Simulation summary

DFT (r2SCAN) run on intermetallic Sr2Ag4ZnSn3 in #115 finished: absorption of a small sphere in water (400 to 700 nm) = 30 μm²/μm³, absorption of a small sphere in water (700 to 1350 nm) = 5.5 μm²/μm³
DFT (r2SCAN) run on NbVRh2 in P4/mmm finished: resistivity times mean free path along worst axis = 23.5 ×10⁻¹⁶ Ω m²
r2SCAN+rVV10 shifted to the HSE06 gap run on RaGdAgSe3 (radium gadolinium silver selenide) in #63 finished: refractive index at long wavelengths = 2.56, electronic permittivity = 6.54, refractive index at 589 nm = 2.76, birefringence at long wavelengths = 0.066, birefringence at 589 nm = 0.095, onset of direct absorption at 1 per μm = 2.65 eV
DFT (r2SCAN) run on Ca3Pt4As4 in Pmmm finished: states at Fermi level with spin-orbit coupling = 0.48 per eV per atom
r2SCAN+rVV10 run on CuAmBr6 in C2/m finished: formation energy = -0.98 eV/atom
r2SCAN+rVV10 run on C20H12Cl4N2O2 in P-1 finished: elastic constant (C45) = -2.4 GPa, elastic constant (C46) = -2.6 GPa, elastic constant (C56) = 0.7 GPa
DFT (r2SCAN) run on La5O4F7 in C2 finished: mean Bader basin volume (La) = 18.1 Å³, mean Bader basin volume (O) = 14.8 Å³, mean Bader basin volume (F) = 13.8 Å³
DFT (r2SCAN) run on Co5Zn2GeB2 in #127 finished: formation energy = -0.11 eV/atom
DFT (r2SCAN) run on Mg2Rh3Sb in P-3m1 finished: calculated band gap with spin-orbit coupling = 0.00 eV
r2SCAN+rVV10 shifted to the HSE06 gap run on Rb3Pb2US6 in C2/m finished: refractive index at 589 nm (perpendicular to the ab plane) = 2.35, refractive index at 589 nm (along b) = 2.66, refractive index at 589 nm (along a) = 2.67
r2SCAN+U run on Cu2Te2O5Cl2 in #81 finished: largest spin moment within a sphere = 0.68 μB, best other order less best altermagnet = -1.3 meV per magnetic atom; vs experiment: ordered moment = 0.88 μB (single crystal, for Cu, 2 K, single-crystal neutron diffraction with polarimetry)
DFT (r2SCAN) run on intermetallic Zr3Ir2Zn in #51 finished: resistivity times mean free path along worst axis = 33.6 ×10⁻¹⁶ Ω m²
DFT (r2SCAN) run on intermetallic BaCa2Zn4 in #71 finished: plasma frequency = 4.20 eV, rms Fermi velocity = 5.09 ×10⁵ m/s, resistivity times mean free path = 15.5 ×10⁻¹⁶ Ω m², lowest plasma frequency = 3.58 eV, highest plasma frequency = 4.75 eV, resistivity times mean free path along best axis = 12.4 ×10⁻¹⁶ Ω m²
DFT (r2SCAN) run on Mg2Pd5Sb2 (magnesium palladium antimonide) in #123 finished: absorption of a small sphere in water (400 to 700 nm) = 18 μm²/μm³, absorption of a small sphere in water (700 to 1350 nm) = 3.7 μm²/μm³
r2SCAN+rVV10 run on K3Pm2TbTe6 (potassium promethium terbium telluride) in #12 finished: nearest neighbours (Tb–Te) = 3.11 Å, nearest neighbours (Pm–Te) = 3.16 Å, nearest neighbours (K–Te) = 3.47 Å
r2SCAN+rVV10 run on Rb2U2SnSe6 (rubidium uranium tin selenide) in #12 finished: calculated whole band gap of the insulating spin = 2.12 eV